Co3NiSi8 (space group Pm-3m, No. 221), under uniaxial strain of -1% in the [110] direction by PET-OMat-S (machine-learned potential) -> atomic volume 12.8 Å³ per atom
In2AlPAs2 (space group I-4m2, No. 119) by LDA (remark: without LO-TO splitting) -> highest optical phonon frequency at Γ 362 1/cm
TiMoAl4 (space group Amm2, No. 38), ε_biax = -1% in the (010) plane by EAM (force field) (remark: doubtful: it relaxed to a cell whose proportions differ from the given one's by over 8%) -> atomic volume 17.1 Å³ per atom
BaSrTi2O6 (space group P4mm, No. 99) by MACE-MPA-0+D3(BJ) (machine-learned potential) -> formation energy from the elements -3.35 eV atom⁻¹
PbZnS2 (space group P-6m2, No. 187), same cell size and shape as SnZnS2 by vdW-DF-cx -> computed lowest direct bandgap 0.585 eV
Gd4CoGa12 (space group Im-3m, No. 229) by PBE+U -> largest local magnetic moment (spin contribution) 6.930 Bohr magnetons
Ga2NP (space group P-4m2) by PBEsol -> atomic volume 15.7 Å³ per atom
Cd3Hg2S3Se2 (space group R3m) by r2SCAN (remark: without LO-TO splitting) -> highest optical phonon frequency at Γ 284 1/cm
LuScTa2O8 (space group P2, No. 3), ε_biax = -1.6% in the (001) plane by MACE-MPA-0 (machine-learned potential) -> atomic volume 12.1 Å³ per atom
CdZn3O4 (space group Cm, No. 8), under uniaxial strain of +1% in the [100] direction by PBE+D3(BJ) -> computed band gap Eg 0.45 eV; vs expt.: CdZn3O4 (alloy, P63mc): band gap = 2.46 eV (film, near-band-edge luminescence)
In5P2As2Sb (space group Imm2, No. 44), ε_biax = -1.5% in the (001) plane by PET-OMAD-S+D3(BJ) (machine-learned potential) -> atomic volume 27.0 Å³ per atom
ErVC2 (space group R-3m) by r2SCAN -> net magnetic moment μ 0.75 μ_B/atom
WMoS4 (space group Pmma, No. 51) by PBE+D3(BJ) -> longest S bond length in the first coordination shell 2.407 Å
ZrSSe (space group P-3m1) by LDA (remark: doubtful) -> D(E) averaged from about 0.2 eV below to about 0.2 eV above EF 0.282 states/eV per atom
tetragonal perovskite PbVO3, ferromagnetic by r2SCAN -> largest local magnetic moment (spin contribution) 1.000 Bohr magnetons
InGaAsBi (space group P3m1) by SevenNet-l3i5 (machine-learned potential) (remark: without LO-TO splitting) -> highest optical phonon frequency at Γ 189 1/cm
LiNbSe3 (space group C2/m, No. 12) by PBEsol -> formation energy from the elements -0.79 eV atom⁻¹
Cu2MnGaSe4 (space group I-4, No. 82), (001)-plane biaxial strain: +1.6%, cell clamped out of plane by PBE -> net magnetic moment μ 0.50 μ_B/atom
Si3As4 (space group P31c, No. 159), ε_biax = -3.6% in the (0001) plane by PET-MAD-S 1.6+D3(BJ) (machine-learned potential) -> strain energy per atom 21.86 meV per atom, average in-plane normal stress (+ tensile, − compressive) -4.342 GPa
BaLaAg10 (space group Pmmm, No. 47) by PET-MAD-S 1.6 (machine-learned potential) -> polycrystalline shear modulus in the Voigt-Reuss-Hill approximation 15.31 GPa, E_Hill 42.39 GPa
Mg6ZnS7 (space group R-3m, No. 166), +2% strain along [0001], no Poisson relaxation by PET-OMat-S+D3(BJ) (machine-learned potential) -> strain energy per atom 3.152 meV per atom, uniaxial stress σ (positive in tension) 2.984 GPa
IrCoGe (space group P6_3/mmc, No. 194), at p = 12 GPa by revPBE -> D(E) averaged from about 0.2 eV below to about 0.2 eV above EF 0.647 states/eV per atom
body-centered cubic Cu by PBEsol -> D(E) averaged from about 0.2 eV below to about 0.2 eV above EF 0.297 states/eV per atom, mean Fermi velocity ⟨vF⟩ 11.14 10⁵ m/s
Al4P2AsSb (space group Cm, No. 8) by PBE (remark: doubtful) -> conduction-band effective mass 0.33 m_e